{"compound": "Nb4VN6", "space_group": "P-31m", "method": "r2SCAN", "density [g/cm³]": 7.12, "energy above competing phases [meV/atom]": 29, "cohesive energy [eV/atom]": 6.62, "states at Fermi level [per eV per atom]": 0.28}
{"compound": "Sc3TiMnP5", "space_group": "Pm", "method": "r2SCAN+rVV10", "computed band gap [eV]": 0.00}
{"compound": "FeTaO4", "space_group": "Pmc21", "method": "r2SCAN", "density [g/cm³]": 6.92, "energy above competing phases [meV/atom]": 132, "cohesive energy [eV/atom]": 6.37}
{"compound": "YVO3", "space_group": "Pnma", "method": "r2SCAN+U", "bulk modulus [GPa]": 198}
{"compound": "PbZrO3", "space_group": "R3c", "measured": "PbZrO3 (Pbam): bulk modulus 102 GPa", "method": "r2SCAN", "bulk modulus [GPa]": 82}
{"compound": "Zn3TeO6", "space_group": "Pna21", "method": "r2SCAN", "density [g/cm³]": 6.23, "cohesive energy [eV/atom]": 3.83}
{"compound": "Be3Bi2P4", "space_group": "P2", "method": "r2SCAN+rVV10", "computed band gap [eV]": 0.00}
{"compound": "Sc2S3", "space_group": "Fddd", "method": "r2SCAN+rVV10", "bulk modulus [GPa]": 64}
{"compound": "Pd2CdPb", "space_group": "Fm-3m", "method": "HSE06", "computed band gap [eV]": 0.00}
{"compound": "TiW3", "space_group": "Fm-3m", "method": "r2SCAN+DMFT at 600 K with a fixed double counting, paramagnetic", "paramagnet's gap by DMFT [eV]": 0.0, "mass enhancement by DMFT": 1.04}
{"compound": "Zn3GeO5", "space_group": "Pca21", "method": "r2SCAN", "magnetic moment [μB per atom]": 0.00}
{"compound": "Mo3N4", "space_group": "P-3m1", "method": "r2SCAN", "volume [Å³ per atom]": 10.6}
{"compound": "K4FeTe3", "space_group": "Cmc21", "method": "r2SCAN", "magnetic moment [μB per atom]": 0.00}
{"compound": "Zn5CN2", "space_group": "P2221", "method": "r2SCAN+rVV10", "volume [Å³ per atom]": 13.6}
{"compound": "TiMo2", "space_group": "I4/mmm", "method": "the learned potential PET-MAD, at its own relaxed structure and not DFT's", "volume in a learned potential, at its own relaxed structure [Å³ per atom]": 15.97, "formation energy in a learned potential, at its own relaxed structures [eV per atom]": -0.180, "energy above rivals in a learned potential, at its own relaxed structures [meV per atom]": -7}
{"compound": "ScW2Re2C4", "space_group": "P3m1", "system": "(01-12) facet", "method": "r2SCAN", "surface energy [J/m²]": 2.79}
{"compound": "HgNbSe3", "space_group": "P1", "method": "r2SCAN+rVV10", "formation energy [eV per atom]": -0.67}
{"compound": "Zr3Os3Si2B", "space_group": "P-62m", "method": "r2SCAN", "magnetic moment [μB per atom]": 0.00}
{"compound": "Co2NiAl2", "space_group": "I4mm", "method": "PBEsol", "volume [Å³ per atom]": 11.2}
{"compound": "Fe2HfSe4", "space_group": "C2/m", "method": "r2SCAN+rVV10", "volume [Å³ per atom]": 22.8}
{"compound": "Ti2SiS5", "space_group": "C2/m", "method": "r2SCAN+rVV10", "density [g/cm³]": 3.10, "energy above competing phases [meV/atom]": 38, "cohesive energy [eV/atom]": 5.04, "states at Fermi level [per eV per atom]": 0.23}
{"compound": "AgCuAl2S4", "space_group": "Pc", "method": "HSE06", "computed least direct gap [eV]": 3.00}
{"compound": "Mg3ScAlN4", "space_group": "P63mc", "method": "r2SCAN", "volume [Å³ per atom]": 11.4}
{"compound": "AlBO2", "space_group": "Pmmn", "method": "HSE06", "computed least direct gap [eV]": 2.62, "density [g/cm³]": 3.46, "energy above competing phases [meV/atom]": 378}
{"compound": "PbTcO3", "space_group": "R-3c", "method": "r2SCAN", "formation energy [eV per atom]": -1.50}
{"compound": "CeVO4", "space_group": "C2/m", "measured": "CeVO4 (zircon, I41/amd): bulk modulus 118.9 GPa (high-pressure powder XRD)", "method": "r2SCAN", "bulk modulus [GPa]": 94}
{"compound": "BaGa5Si3", "space_group": "P4/nmm", "method": "r2SCAN", "density [g/cm³]": 4.69, "energy above competing phases [meV/atom]": 168, "cohesive energy [eV/atom]": 3.47, "states at Fermi level [per eV per atom]": 0.24}
{"compound": "Sr2Mg3O5", "space_group": "Pmmn", "method": "r2SCAN", "density [g/cm³]": 4.20, "cohesive energy [eV/atom]": 5.20}
{"compound": "BaMnSbSe4", "space_group": "P21/c", "method": "r2SCAN", "formation energy [eV per atom]": -0.97}
{"compound": "Fe3Ge", "space_group": "Pm-3m", "method": "r2SCAN", "formation energy [eV per atom]": -0.08}
{"compound": "Ag2CuO2", "space_group": "Immm", "method": "r2SCAN+U", "computed band gap [eV]": 0.00}
{"compound": "Y2Fe3Os", "space_group": "R-3m", "method": "r2SCAN", "remark": "the magnetic order is undecided", "largest atomic moment [μB]": 2.76, "magnetisation [T]": 0.00, "size of the spin polarisation at Fermi level [%]": 0.00, "lead of parallel spins over the best other order [meV per magnetic atom]": -1.7}